gamma-TiAl in P4/mmm was studied in SevenNet-0 (machine-learned potential), where its single-crystal elastic constant C44 equals 40.63 GPa, its VRH Poisson's ratio equals 0.398, its longitudinal sound speed in the polycrystalline material equals 6.152 km/s, its transverse sound velocity vt of the polycrystalline aggregate equals 2.535 km/s and its elastic-constant Debye temperature TD equals 337.5 K. Experiment gives TiAl (γ, P4/mmm) a Poisson's ratio of 0.238.
Within PET-OMat-S (machine-learned potential), In2ClBr in R-3m is found to have a single-crystal elastic constant C44 of 9.27 GPa, a VRH Poisson's ratio of 0.360, a longitudinal sound speed in the polycrystalline material of 2.446 km/s, a transverse sound velocity vt of the polycrystalline aggregate of 1.145 km/s and an elastic-constant Debye temperature TD of 116.6 K.
Within r2SCAN, Sr2HfPbO6 in Fm-3m is found to have a single-crystal elastic constant C44 of 67.69 GPa, a VRH Poisson's ratio of 0.276, a longitudinal sound speed in the polycrystalline material of 5.886 km/s, a transverse sound velocity vt of the polycrystalline aggregate of 3.276 km/s and an elastic-constant Debye temperature TD of 445.5 K.
Within SevenNet-0 (machine-learned potential), MgZnSe2 in P3m1 is found to have a single-crystal elastic constant C44 of 16.93 GPa.
In3As2Sb in P3m1 was studied in r2SCAN, where its single-crystal elastic constant C44 equals 22.87 GPa, its VRH Poisson's ratio equals 0.285, its Vickers hardness (empirical model) equals 3.886 GPa, its longitudinal sound speed in the polycrystalline material equals 3.928 km/s, its transverse sound velocity vt of the polycrystalline aggregate equals 2.153 km/s and its elastic-constant Debye temperature TD equals 228.2 K.
Cu in Fm-3m was studied in LDA, where its single-crystal elastic constant C44 equals 115.0 GPa. Experiment gives it a C44 of 75.46 GPa (fcc, 300 K, resonant ultrasound spectroscopy).
Within PBE+D3(BJ), SnVS4 in P-3m1 is found to have a single-crystal elastic constant C44 of 13.54 GPa and a largest local spin magnetic moment μ_spin of 1.017 Bohr magnetons.
Within EAM (force field), NiCuFe2 in P3m1 is found to have a single-crystal elastic constant C44 of 31.11 GPa, a VRH Poisson's ratio of 0.362, a longitudinal sound speed in the polycrystalline material of 4.689 km/s, a transverse sound velocity vt of the polycrystalline aggregate of 2.181 km/s and an elastic-constant Debye temperature TD of 322.3 K.
Within PET-OMat-S (machine-learned potential), Pb2CGe in P63mc is found to have a single-crystal elastic constant C44 of 17.19 GPa.
Within SevenNet-0 (machine-learned potential), CaIn2SbP in P63mc is found to have a single-crystal elastic constant C44 of 11.60 GPa.
Within r2SCAN, B2 AgCd is found to have a single-crystal elastic constant C44 of 52.32 GPa and a VRH Poisson's ratio of 0.391.
Within PET-OMat-S (machine-learned potential), In5GaN6 in P-6m2 is found to have a single-crystal elastic constant C44 of 73.99 GPa, a VRH Poisson's ratio of 0.311, a longitudinal sound speed in the polycrystalline material of 5.414 km/s, a transverse sound velocity vt of the polycrystalline aggregate of 2.834 km/s and an elastic-constant Debye temperature TD of 384.8 K.
Pt2FeMn in I-4m2 was studied in PET-OMat-S (machine-learned potential) (remark: not the ground state), where its single-crystal elastic constant C44 equals 150.8 GPa, its VRH Poisson's ratio equals 0.342, its longitudinal sound speed in the polycrystalline material equals 5.251 km/s, its transverse sound velocity vt of the polycrystalline aggregate equals 2.575 km/s and its elastic-constant Debye temperature TD equals 365.5 K.
TiCoZn2 in P4/mmm was studied in SevenNet-0 (machine-learned potential), where its single-crystal elastic constant C44 equals 98.98 GPa, its VRH Poisson's ratio equals 0.353, its longitudinal sound speed in the polycrystalline material equals 5.275 km/s, its transverse sound velocity vt of the polycrystalline aggregate equals 2.511 km/s and its elastic-constant Debye temperature TD equals 353.9 K.
Ca4ZnO5 in I4/m was studied in MACE-MPA-0 (machine-learned potential), where its single-crystal elastic constant C44 equals 69.18 GPa, its VRH Poisson's ratio equals 0.258, its longitudinal sound speed in the polycrystalline material equals 7.107 km/s, its transverse sound velocity vt of the polycrystalline aggregate equals 4.058 km/s and its elastic-constant Debye temperature TD equals 566.6 K.
Nb3Ta2C5 in R-3m was studied in PET-MAD-S 1.6 (machine-learned potential), where its single-crystal elastic constant C44 equals 184.4 GPa, its VRH Poisson's ratio equals 0.273, its longitudinal sound speed in the polycrystalline material equals 6.263 km/s, its transverse sound velocity vt of the polycrystalline aggregate equals 3.502 km/s and its elastic-constant Debye temperature TD equals 517.8 K.